DFT results

Ga3PO7 [R3m], neutral vacant O site (2-fold site), simulation box of 33 atoms by PBE => largest displacement magnitude among host-lattice atoms 0.491 Å
Al3As2Sb [I-4m2], Sb-site S, 1-in-5 replacement by PBEsol => calculated width of the largest electronic gap close to EF 1.133 eV, calculated highest occupied to lowest unoccupied eigenvalue gap 0.000 eV
GaTe, sheet by PBEsol => ionization potential 5.01 eV
Ba3CdO4 [Pm-3m] by MACE-MPA-0 (machine-learned potential) => cell volume per atom 20.1 Å³ per atom
NiAs-type chromium antimonide (11-20) surface, 8.0 Å slab by r2SCAN => work function 4.82 eV
vanadium dioxide(B), (001) slab, 12.3 Å slab by PBE => work function 4.74 eV; vs expt.: VO2 (P21/c): work function = 4.81 eV
MgAu2TiGe2 (11-20) surface [R3m], 4.3 Å slab by PBE (remark: doubtful: it includes the strain energy of another functional's geometry) => surface energy γ 1.06 J m⁻²
ordered BiSbSe1.5Te1.5 [Cm], ultrathin sheet, 1-layer slab by PBE+D3 (remark: doubtful) => ionization potential 5.39 eV
GeSiCSn (11-20) surface [R3m], 3.8 Å slab by PBE => ionization potential 4.85 eV
Sb2Se3 (antimony triselenide) [Pnma] by PET-OMAD-S+D3(BJ) (machine-learned potential) => cell volume per atom 24.6 Å³ per atom; vs expt.: volume = 26.92 Å³/atom (diffraction)
3R-WS2 [R3m], sheet, 3 layers by HSE06@PBE => calculated energy band gap 1.77 eV; vs expt.: WS2 (R3m): optical gap = 2.12 eV (nanostructure, 1 layer, 12 K, reflection contrast)
MnSn2 (manganese distannide) [I4/mcm], (101) slab, 8.2 Å slab by LDA => magnetization M 0.71 μB per atom
Cs2AgBiBr6 [Fm-3m], K substituting for Ag, 1 in 4 by PBEsol => lattice parameter along the a axis 11.33 Å, ⟨dNN⟩ (dopant site, 6-fold coordination) 2.906 Å, relative variation of the volume per atom 3.719 %
YSc2In2N5 [I4mm] by MACE-MPA-0 (machine-learned potential) => VRH shear modulus G 103.3 GPa, Young's modulus (Voigt–Reuss–Hill average) 254.7 GPa, elastic constant C11 346.4 GPa, elastic constant C12 71.60 GPa, elastic constant C13 100.4 GPa, elastic constant C33 215.0 GPa
ordered Ba0.5Sr0.5O2 (100) surface [Pmn2_1], 7.6 Å slab by HSE06@PBE => conduction band minimum below the vacuum level 0.80 eV
CuNi3Sn2, (001) film, about 13 Å thick ({001} on the underlying tetragonal axes) by PBE => work function 4.41 eV
B2 IrAl [Pm-3m] by PBEsol => lattice parameter along the a axis 2.993 Å, density ρ 13.57 g/cm^3, nearest-neighbor distance averaged over all atoms 2.592 Å, minimum interatomic distance 2.592 Å; vs expt.: a = 2.988 Å (polycrystal, X-ray diffraction), density = 13.709 g/cm³ (X-ray)
ThSbTe [P4/nmm], Th-site Ba, 1-in-8 replacement by PBEsol (remark: doubtful) => electronic DOS in a window of about ±0.4 eV centered on the Fermi energy 0.392 states/eV per atom
ordered Si0.5Ge0.5O2 [F-43m] by revPBE+D3(BJ) (remark: doubtful: it includes the strain energy of another functional's geometry) => energy of mixing ΔE_mix (reference states: SiO2 and GeO2, both in space group Fd-3m) 5.681 meV per atom
Mg2VBr6 [P-31m], Cd substituting for Mg, 1 in 6 by BLYP => total magnetic moment per cell 9 μ_B, maximum spin magnetic moment on a single atom 2.683 μ_B
BiSbSe2Te [R3m], ultrathin sheet, layer count 2 by HSE06@PBE => calculated energy band gap 0.94 eV; vs expt.: bulk BiSbSe2Te (tetradymite solid solution, R-3m): band gap = 0.3 eV (77 K, scanning tunneling spectroscopy)
Si7C [P-43m] by LDA => electronic DOS in a window of about ±0.4 eV centered on the Fermi energy 0.082 states/eV per atom, ΔH_mix from the Fd-3m end members C and Si 178.3 meV per atom
Sc3Al [P6_3/mmc], Sc-site Y, Y doping level: 16.7% by r2SCAN => electronic DOS in a window of about ±0.4 eV centered on the Fermi energy 1.231 states/eV per atom
ordered Ga0.5Al0.5N [C222], Al-site Hg, in-plane biaxial strain of -1.5%, (110) orientation (pseudocubic {100}), 1-in-8 substitution by PW91 (remark: doubtful: the moment doesn't fit the electron count, so bands are partly filled on this k-mesh) => total magnetic moment per cell 0.807 μ_B, maximum spin magnetic moment on a single atom 0.112 μ_B